DFT results

## orthorhombic La$_2$RuCu$_2$ [Cmcm]
r2SCAN meta-GGA results
formation enthalpy: -0.18 eV atom⁻¹

## orthorhombic BiAlO$_3$ [Pmc2$_1$]
r2SCAN meta-GGA results
formation enthalpy: -2.27 eV atom⁻¹

## tetragonal ordered NaIn$_{0.5}$Ga$_{0.5}$Te$_2$ [I$\bar{4}$]
HSE06+D3 results
computed smallest direct band-gap energy E$_g$,dir: 2.29 eV
computed band-gap energy (incl. SOC): 2.10 eV
mass density: 4.67 g cm⁻³
energy relative to competing phases: 64 meV/atom

## orthorhombic La$_2$Ni$_2$Se (010) [Cmmm]
r2SCAN meta-GGA results
E$_{ad}$ (intact N$_2$, r2SCAN): -0.91 eV

## GeW19O60 [P1]
r²SCAN+U results
remark: the magnetic order is undecided
highest magnetic moment on any atom: 0.74 Bohr magnetons
net magnetization: 0.02 T
ferromagnetic stabilization energy relative to the lowest competing magnetic order: 0.0 meV per magnetic atom

## rhombohedral ScTi$_2$Mo$_2$Ru$_2$ (10$\bar{1}$7) [R$\bar{3}$m]
r2SCAN meta-GGA results
work function φ: 4.42 eV

## rhombohedral Cu$_3$TaSeS$_3$ [R3m]
r2SCAN meta-GGA results
magnetic moment: 0.00 μB per atom

## GeSi [P-3m1]
r2SCAN meta-GGA results
mass density: 3.91 g cm⁻³
energy relative to competing phases: 27 meV/atom
cohesive energy: 4.24 eV atom⁻¹

## trigonal K$_2$Mo$_9$N$_{12}$ [P$\bar{3}$1m]
r2SCAN meta-GGA results
formation enthalpy: -0.51 eV atom⁻¹

## orthorhombic Ba$_2$BiNbO$_6$ [Cmc2$_1$]
a learned potential, harmonic, on a structure that the potential relaxed and DFT didn't results
lowest zone-center optical phonon frequency (MLIP, imaginary shown as negative): 56 cm-1
MLIP highest zone-center phonon frequency without the non-analytical correction: 833 cm-1
phonon ω$_{min}$ over cell-doubling q (ML potential, < 0 if imaginary): 28 cm-1
largest imaginary phonon frequency from a machine-learning potential (given as negative, 0 if none): 0 cm-1
highest phonon wavenumber calculated with a machine-learning force field: 834 cm-1
⟨ω$_{ph}$⟩ (ML potential): 285 cm-1

## monoclinic Ba$_3$Cu$_2$ScInO$_5$Te$_2$ [C2/m]
an optimally tuned hybrid (PBE-based) results
tuned fraction of short-range exact exchange: 31.8 %
Wannier spread Ω of the orbital used for tuning: 3.24 Å²

## BaCoN [Pnma], neutral N vacancy
r2SCAN meta-GGA results
change in total supercell magnetisation on introducing a vacancy: -0.98 Bohr magnetons

## InAl3Sb4 [Pmc21]
r2SCAN meta-GGA results
magnetic moment: 0.00 μB per atom

## monoclinic Ni$_7$AuGa$_{16}$S$_{32}$ [C2/m]
r²SCAN+rVV10 results
G: 26 GPa
Young's modulus: 65 GPa

## NbPo2 [C2/m]
r²SCAN+rVV10 results
G: 22 GPa
Young's modulus: 56 GPa

## AgIn5Te4Se4 [P-42m]
r²SCAN+rVV10 results
compression modulus: 31 GPa

## cubic strontium metagermanate [Ia$\bar{3}$]
DFT (PBEsol) results
atomic volume: 13.2 Å^3/atom
lab value: SrGeO3 (C2/c): volume = 15.91 Å³/atom (293 K, diffraction)

## trigonal Y$_4$Th$_2$Zr$_3$O$_{14}$Br$_2$F$_2$ [P$\bar{3}$m1]
r²SCAN+rVV10 results
mass density: 6.42 g cm⁻³
cohesive energy: 7.22 eV atom⁻¹

## tetragonal Fe$_3$Ga$_2$ [P4/mmm]
r2SCAN meta-GGA results
formation enthalpy: -0.10 eV atom⁻¹

## orthorhombic GeSi$_2$C$_3$ (110) [Cmc2$_1$]
r2SCAN meta-GGA results
surface formation energy: 2.63 J m-2

## orthorhombic CaHf$_2$N$_3$ [Fddd]
r2SCAN meta-GGA results
mass density: 9.86 g cm⁻³
energy relative to competing phases: 17 meV/atom
cohesive energy: 6.71 eV atom⁻¹
electronic DOS g(E$_F$): 0.18 per eV per atom

## triclinic Li$_{18}$Cd$_{11}$Sn$_9$SbHS$_{39}$ [P1]
HSE06 hybrid DFT results
computed E$_{gap}$: 2.69 eV

## trigonal Li$_5$Ag$_{15}$Po$_3$ [P$\bar{3}$]
r2SCAN meta-GGA results
formation enthalpy: -0.30 eV atom⁻¹

## LaNdWO6 [I41cd]
r2SCAN meta-GGA results
formation enthalpy: -3.23 eV atom⁻¹